Ba2PbSnO6 in P4/mmm by DFT (PBE) → a 4.274 Å, lattice parameter c 8.562 Å, ρ 7.396 g/cm^3, mean NN distance 2.285 Å
SnSiO4 in P2 by PBE0@PBE → calculated E$_{g}$^dir 4.731 eV
Mg$_{3}$Zn$_{2}$O$_{5}$ in C2/m, No. 12, uniaxial strain ε = +3% along [001] by DFT (PBEsol) (remark: doubtful) → hole effective mass (harmonic mean over directions) 0.982 mₑ
Fe$_{2}$PdMn in P3m1, No. 156 by DFT (PBEsol) (remark: not the ground state; doubtful) → a 2.561 Å, lattice parameter c 8.134 Å, ρ 9.812 g/cm^3, mean NN distance 2.424 Å, minimum first-shell coordination distance d$_{min}$ of Mn 2.341 Å, longest Mn bond length in the first coordination shell 2.625 Å
CuSn3O4 in P4mm, +1% biaxial strain in the (001) plane by rev-vdW-DF2 → average DOS within approximately ±0.2 eV of the Fermi level 0.232 states/eV per atom, strain energy per atom 1.872 meV atom⁻¹, half-trace of the in-plane stress tensor (compression negative) 1.830 GPa
Hf$_{2}$WNbO$_{8}$ in Cmmm, No. 65 by DFT-LDA → ρ 8.994 g/cm^3, mean NN distance 2.014 Å, a 6.728 Å, unit-cell parameter b 6.876 Å, lattice parameter c 6.080 Å, mean distance d$_{avg}$ of the 6 nearest atoms from the Nb site 2.051 Å
SnWO$_{5}$ in Pmc2$_{1}$, No. 26 by DFT (PBEsol) → conduction-band effective mass 0.55 mₑ
matlockite-type BaFBr in P4/nmm by DFT (PBEsol) → atomic volume 24.9 A^3/atom [experiment: volume = 25.20 Å³/atom (diffraction)]
In$_{2}$SeS in Pm, No. 6, biaxially strained by -1.2% in the (001) plane by DFT-LDA → conduction-band effective mass 0.09 mₑ
NbOI$_{2}$ in C2, No. 5, uniaxial strain ε = -2% along [001] by PBE+D3(BJ) → atomic volume 26.4 A^3/atom
Ru$_{5}$Co$_{3}$Al$_{8}$ in Pmmm, No. 47, under +1.12% shear between [010] and [001] by DFT (PBEsol) → calculated E$_{g}$ 0.00 eV
In$_{2}$AlP$_{3}$ in P3m1, No. 156, uniaxial strain ε = +1.6% along [0001] by WC → calculated E$_{g}$^dir 0.833 eV
SrSnTi$_{2}$O$_{6}$ in P4mm, No. 99 by PW91 (remark: doubtful: it includes the strain energy of another functional's geometry) → heat of formation -2.70 eV/atom
Sr3Pb3Nb4S16 in C2/m by DFT (PBEsol) → conduction-band effective mass 0.91 mₑ
AgH4InO4 in P2/m by revPBE+D3(BJ) → conduction-band effective mass 0.37 mₑ
In$_{2}$ClI in Amm2, No. 38, under biaxial strain of +3.6% in the (001) plane, other dimensions fixed by LDA (VWN) → conduction-band effective mass 0.29 mₑ
Co$_{3}$NiAl$_{2}$ in Amm2, No. 38 by DFT (PBEsol) → atomic volume 11.2 A^3/atom
SnMgO2 in P4mm by rVV10 → atomic volume 18.1 A^3/atom
HfZrGeSiS$_{8}$ in I$\bar{4}$, No. 82 by DFT (PBE) → heat of formation -0.83 eV/atom
Cu4C2N3F3 in P-62m by DFT-LDA → calculated E$_{g}$ 0.00 eV
Cu$_{2}$InGaS$_{4}$ in I$\bar{4}$, No. 82 by DFT-LDA → calculated E$_{g}$^dir 0.293 eV
KHS in P2$_{1}$/m, No. 11 by HSE06@PBE → calculated E$_{g}$ 4.47 eV
EuMnSi$_{2}$O$_{6}$ in C2/c, No. 15 by PBE+U → heat of formation -3.09 eV/atom
Ni$_{3}$Ag$_{3}$Sn$_{2}$ in P4mm, No. 99 by DFT (PBEsol) → atomic volume 15.2 A^3/atom
D022 VNi3 in I4/mmm, at 3 GPa by MEAM (force field) → atomic volume 11.8 A^3/atom [experiment: VNi3 (I4/mmm) at ambient pressure: volume = 11.31 Å³/atom (diffraction)]
WMoS$_{3}$Se in P3m1, No. 156, under biaxial strain of -2.25% in the (0001) plane, other dimensions fixed by PET-OMAD-S+D3(BJ) (machine-learned potential) → strain energy per atom 17.40 meV atom⁻¹, half-trace of the in-plane stress tensor (compression negative) -7.652 GPa
Sn$_{2}$PbSi in Pmm2, No. 25, biaxially strained by -0.75% in the (001) plane by LDA (VWN) (remark: doubtful) → average DOS within approximately ±0.2 eV of the Fermi level 0.148 states/eV per atom
SrH$_{2}$ in Fm$\bar{3}$m, No. 225 by GLLB-SC → calculated E$_{g}$^dir 5.032 eV
wurtzite AlSb in P6$_{3}$mc, No. 186 by DFT (PBE) (remark: without LO-TO splitting) → top zone-centre optical mode 311 cm^-1 [experiment: AlSb (F-43m): highest zone-centre phonon = 319 cm⁻¹ (infrared reststrahlen reflectivity)]
GeHf$_{5}$N$_{8}$ in I$\bar{4}$, No. 82 by PET-OMat-S (machine-learned potential) → polycrystalline shear modulus in the Voigt-Reuss-Hill approximation 31.36 GPa, Hill-averaged Young's modulus 85.84 GPa, elastic stiffness c11 138.8 GPa, elastic stiffness c12 131.2 GPa, elastic stiffness c13 66.21 GPa, elastic stiffness c33 175.4 GPa
InAl$_{4}$Sb$_{5}$ in Cm, No. 8, lattice fixed to that of InGa$_{4}$Sb$_{5}$ by DFT (PBEsol) → conduction-band effective mass 0.25 mₑ
lithiophilite (LiMnPO$_{4}$), uniaxial strain ε = -1.5% along [001] by PET-OMat-S (machine-learned potential) (remark: not the ground state) → atomic volume 11.1 A^3/atom [experiment: unstrained LiMnPO4 (Pnma): volume = 10.81 Å³/atom (diffraction)]